First-principles data

Crystal  Symmetry  Case  Functional  Remark  Result  measured
ZnSiBiSb  #24  -  DFT-HSE06  -  calculated smallest valence-to-conduction band gap at the same k-point 0.407 eV; orientationally averaged effective hole mass (harmonic average) 0.061 m0  -
Co2Ni2PtAl5  P2/m  -  SevenNet-l3i5 (machine-learned potential)  -  mean atomic volume 12.5 Å³/atom  -
epsilon-Au<sub>3</sub>In  -  -  DFT-r2SCAN  -  lattice constant a 4.721 Å; b-axis lattice constant 6.003 Å; unit-cell parameter c 5.191 Å; theoretical density 15.93 g/cm³; mean distance to the closest neighbouring atom 2.920 Å  a = 4.746, b = 5.864, c = 5.168 Å (diffraction, on the paper's own axes)
C<sub>13</sub>H<sub>6</sub>Cl<sub>2</sub>N<sub>3</sub>O<sub>2</sub>  #14  -3% biaxial strain in the (001) plane  DFT (LDA)  -  calculated E<sub>g</sub> 0.83 eV  -
Mg<sub>6</sub>SnSiNF  #216  -  DFT-PBEsol  without LO-TO splitting  highest phonon wavenumber at q = 0 (without LO–TO splitting) 528 cm⁻¹  -
Li<sub>2</sub>MgGeTe<sub>4</sub>  #82  -  PET-OMat-S (machine-learned potential)  -  mean atomic volume 32.1 Å³/atom  -
Mn<sub>3</sub>Cu<sub>3</sub>Se<sub>8</sub>  #166  spins parallel  DFT-r2SCAN  -  calculated E<sub>g</sub> 0.00 eV  -
LaV<sub>2</sub>B<sub>2</sub>  #139  -  DFT-PBEsol  -  mean atomic volume 15.0 Å³/atom  -
Cu4NiAl5  P4/mmm  -  MS1  -  DOS within ~0.2 eV of E<sub>F</sub> 0.228 states/eV per atom  -
PbZn6Te7  R3m  on the lattice of CdZn6Te7  DFT-PBEsol  -  calculated smallest valence-to-conduction band gap at the same k-point 0.903 eV  -
Mg3Pt2In2  R-3m  -  rSCAN  doubtful: it includes the strain energy of another functional's geometry  formation energy -0.65 eV atom⁻¹  -
ScAl<sub>6</sub>GaN<sub>8</sub>  #156  -  SevenNet-0+D3(BJ) (machine-learned potential)  -  formation energy -1.43 eV atom⁻¹  -
Cu2CdSnSe4  Amm2  -  TM  doubtful: it includes the strain energy of another functional's geometry  relative energy E<sub>rel</sub> (reference: I-42m ordering) 48.88 meV per atom  -
TaIrNi2  P4/mmm  -  DFT-HSE06  -  elastic constant C<sub>13</sub> 192.6 GPa; elastic constant C<sub>33</sub> 382.9 GPa; elastic constant C<sub>44</sub> 161.7 GPa; polycrystalline Poisson's ratio ν (Hill average) 0.293; polycrystalline longitudinal sound velocity 5.361 km/s; transverse wave speed c<sub>T</sub> in a polycrystalline solid 2.901 km/s  -
Hg<sub>4</sub>Zn<sub>4</sub>Se<sub>7</sub>Te  #156  -  MS-PBEl  doubtful: it includes the strain energy of another functional's geometry  formation energy -0.37 eV atom⁻¹  -
Fe<sub>2</sub>NiAl<sub>3</sub>  #123  -  DFT-r2SCAN  -  DOS within ~0.2 eV of E<sub>F</sub> 0.716 states/eV per atom; spin polarisation of the electronic states near the Fermi level -65.47 %; maximum site-projected spin moment 0.584 Bohr magnetons  -
Ge<sub>2</sub>Ga<sub>2</sub>S<sub>5</sub>  #164  -  SCAN  -  calculated E<sub>g</sub> 0.00 eV  -
Sr3SiO  Imma  -  DFT-PBEsol  doubtful: the gap is so narrow that the bands may be crossed or inverted  calculated E<sub>g</sub> 0.06 eV  Sr3SiO (Pnma): optical gap 0.84 eV (from a Tauc plot for a direct gap, at room temperature, by diffuse reflectance, on a pressed powder)
In<sub>7</sub>PAs<sub>4</sub>Sb<sub>2</sub>  #160  -  PET-OMat-S (machine-learned potential)  -  formation energy -0.17 eV atom⁻¹  -
ZnIn<sub>8</sub>  #139  at 2 GPa  DFT-r2SCAN  -  mean atomic volume 24.0 Å³/atom  -
Ba2RuPbS6  P4/mmm  at 3 GPa  DFT-r2SCAN  -  mean atomic volume 24.1 Å³/atom  -
Pd<sub>2</sub>CuSn  #123  -  DFT-HSE06  without LO-TO splitting  highest phonon wavenumber at q = 0 (without LO–TO splitting) 198 cm⁻¹  -
Ce<sub>3</sub>Pt<sub>4</sub>Ge<sub>2</sub>Si<sub>2</sub>  #71  -  PET-OMat-S (machine-learned potential)  -  mean atomic volume 19.8 Å³/atom  -
Ba<sub>5</sub>Hf<sub>4</sub>S<sub>13</sub>  #139  -  DFT-PBEsol  -  mean atomic volume 24.9 Å³/atom  -